Formula; Space group; Method; Longitudinal acoustic velocity (vL) [km/s]; Shear wave velocity [km/s]; θ_Debye [K]; observed
Heusler Ni2NbSn; -; rev-vdW-DF2; 4.96; 2.01; 264; Debye temperature 206 K (calorimetric, low-temperature specific heat)
CsCl-type CsI; Pm-3m; r²SCAN+D4; 2.29; 1.34; 121; longitudinal speed of sound 2.212 km/s (CsCl structure, polycrystal, derived from elastic constants and density, VRH average), transverse speed of sound 1.276 km/s (CsCl type, 286 K, Hill average from single-crystal constants, ultrasonic pulse), Debye temperature 115 K (from elastic constants)
B2 GdRh; -; r²SCAN; 3.80; 1.76; 216; Debye temperature 198 K (CsCl type, polycrystal, calorimetric, heat pulse calorimetry)
BaMn2P2; I4/mmm, No. 139; LAK; 4.53; 2.60; 300; Debye temperature 348 K (ThCr2Si2-type tetragonal, single crystal, calorimetric, low-temperature heat capacity)
C15 ZrV2; Fd-3m; revPBE; 4.71; 0.948; 125; Debye temperature 219 K (Laves phase, calorimetric)
AlB2-type tantalum diboride; -; BEEF-vdW; 6.84; 4.03; 632; Debye temperature 452 K (calorimetric, low temperature, acoustic modes only convention, low-temperature heat capacity)
A15 Ti3Ir; Pm-3n; rVV10; 4.58; 1.28; 172; Debye temperature 238 K (calorimetric, specific heat)
Ni3Sn-type Mg3Cd; -; revTPSS; 4.57; 2.55; 304; Debye temperature 290 K (measured at about half the Debye temperature)
cubic nickel oxide; -; vdW-DF-cx; 6.74; 3.33; 529; longitudinal speed of sound 6.58 km/s (298 K), transverse speed of sound 3.65 km/s (298 K), Debye temperature 595 K (single crystal, calorimetric, low-temperature specific heat)
phenacite-type lithium molybdate; -; GGA-PBE; 4.75; 2.48; 340; -
zinc blende boron phosphide; -; r²SCAN; 11.6; 7.65; 1096; Debye temperature 985 K
cubic SrF2; Fm-3m; optB88-vdW; 5.22; 2.82; 369; longitudinal speed of sound 5.435 km/s (fluorite), transverse speed of sound 2.92 km/s (fluorite), Debye temperature 380 K (from elastic constants, ultrasonic elastic constants at low temperature)
1T-hafnium ditelluride; P-3m1, No. 164; optB88-vdW; 2.61; 1.59; 161; -
chalcopyrite copper indium telluride; -; BEEF-vdW; 3.33; 1.78; 184; longitudinal speed of sound 3.516 km/s (polycrystal, 295 K, ultrasonic pulse-echo), transverse speed of sound 1.853 km/s (polycrystal, 295 K, ultrasonic pulse-echo), Debye temperature 195 K (calorimetric, specific heat)
V2C; Pbcn; rev-vdW-DF2; 8.41; 4.56; 684; VC0.5 (alloy, orthorhombic, Pbcn): Debye temperature 490 K (calorimetric)
C15 ZrZn2; -; revPBE+D3; 5.35; 3.13; 412; Debye temperature 327 K (cubic Laves, MgCu2 type, calorimetric, low-temperature heat capacity)
Pb (lead); Fm-3m, No. 225; RPBE; 2.17; 0.997; 103; longitudinal speed of sound 1.96 km/s (298 K), transverse speed of sound 0.69 km/s (298 K), Debye temperature 88 K (fcc)
PtTe; R-3m, No. 166; BLYP; 2.13; 1.15; 112; -
Cr3Ir; Pm-3n, No. 223; GGA-PBE; 5.63; 3.06; 433; Debye temperature 449 K (A15)
chalcopyrite ZnSnAs2; I-42d; vdW-DF-cx; 4.29; 2.39; 268; transverse speed of sound 2.49 km/s, Debye temperature 271 K (chalcopyrite)
K3Mo10O30; C2/m, No. 12; BEEF-vdW; 4.67; 2.74; 331; K0.30MoO3 (alloy, C2/m): Debye temperature 320 K (calorimetric, low-temperature specific heat)
B1 hafnium nitride; -; GGA-PBEsol; 6.01; 3.43; 498; Debye temperature 421 K (B1, calorimetric, computed per mole of metal atoms, not per mole of all atoms, low-temperature specific heat)
GdRh2Si2; I4/mmm, No. 139; vdW-DF3-opt2; 5.75; 3.30; 428; -
orthorhombic neodymium gallate; -; optB86b-vdW; 6.16; 3.30; 481; Debye temperature 514.2 K (77 K, from elastic constants, ultrasonic elastic constants)